Calculations on Ni2CoSi6 (space group Immm, no. 71) (uniaxial [100] strain of -1%) with GFN1-xTB (tight binding) yield an average volume per atom of 14.4 Å^3/atom.

Calculations on SnZn2GeO6 (space group R3, no. 146) with rigid-ion Morse (force field) yield an average volume per atom of 10.2 Å^3/atom.

Calculations on Au4Zr (space group Pnma, no. 62) with EAM (force field) yield an average volume per atom of 18.8 Å^3/atom.

Calculations on TaNbWC3 (space group P3m1) (-0.5% biaxial strain in the (0001) plane) with PET-OMat-S (machine-learned potential) yield an average volume per atom of 11.0 Å^3/atom.

With optB88-vdW, we obtain for HgSe (space group P3_221, no. 154) an average volume per atom of 26.3 Å^3/atom. In experiments on HgSe (F-43m), the volume is 27.98 Å³/atom (diffraction).

With GGA-PBEsol, we obtain for Ni3Pt3Sb2 (space group P-4m2, no. 115) an average volume per atom of 14.6 Å^3/atom.

Calculations on NiNaSi3O8 (space group P-1, no. 2) with PBE+U yield an average volume per atom of 13.5 Å^3/atom.

Calculations on Ga3InN3Sb (space group P3m1, no. 156) ((0001) in-plane biaxial strain of +2%) with GFN1-xTB (tight binding) yield an average volume per atom of 16.0 Å^3/atom.

With GGA-PBE, we obtain for Pb2SbTaO6 (space group P4/mmm, no. 123) an average volume per atom of 14.7 Å^3/atom.

With r²SCAN, we obtain for Mg2GeZnS4 (space group P4mm, no. 99) an average volume per atom of 17.8 Å^3/atom.

Calculations on Sn (space group P63/mmc) with LDA yield an average volume per atom of 32.9 Å^3/atom. Experimentally, Sn (I41/amd) has a volume of 27.05 Å³/atom (diffraction).

Calculations on FeY2NaO6 (space group R-3, no. 148) (uniaxial [0001] strain of -1.5%) with PET-OMat-S (machine-learned potential) yield an average volume per atom of 12.2 Å^3/atom.

Calculations on Fe2SbTe (space group P-6m2, no. 187) (uniaxial [0001] strain of -0.8%) with GGA-PBEsol yield an average volume per atom of 16.8 Å^3/atom.

With r²SCAN, we obtain for LiTaS2 (space group P6_3/mmc, no. 194) an average volume per atom of 18.7 Å^3/atom.

Calculations on chalcopyrite InCuSe2 with r²SCAN yield an average volume per atom of 24.6 Å^3/atom. When it is measured, the volume is 24.24 Å³/atom (diffraction).

With GGA-PBE, we obtain for TiHf3N4 (space group C2/m, no. 12) ((010) in-plane biaxial strain of -1.5%) an average volume per atom of 11.1 Å^3/atom.

With PET-MAD-S 1.6 (machine-learned potential), we obtain for Al6TaTi (space group Cmmm, no. 65) ((001) in-plane biaxial strain of -2%) an average volume per atom of 15.1 Å^3/atom.

With GFN1-xTB (tight binding), we obtain for wurtzite GaP (space group P63mc) an average volume per atom of 22.5 Å^3/atom. In the lab, GaP (F-43m) shows a volume of 20.24 Å³/atom (diffraction).

With optB88-vdW, we obtain for Pd3FeZr2 (space group R-3m, no. 166) an average volume per atom of 16.9 Å^3/atom.

Calculations on SnGe3S2Se2 (space group Pm, no. 6) with rev-vdW-DF2 yield an average volume per atom of 23.4 Å^3/atom.

With optB88-vdW, we obtain for Rh2ReYSi2 (space group Cmmm, no. 65) an average volume per atom of 16.6 Å^3/atom.

Calculations on Pd4GeGa (space group P-6m2, no. 187) with MACE-MPA-0 (machine-learned potential) yield an average volume per atom of 15.2 Å^3/atom.

With GGA-PBEsol, we obtain for PtCoOSe (space group R3m) (+1.6% biaxial strain in the (0001) plane) an average volume per atom of 13.8 Å^3/atom.

With GGA-PBE, we obtain for Ge2STe (space group Cm, no. 8) (uniaxial [100] strain of -1.2%) an average volume per atom of 24.6 Å^3/atom.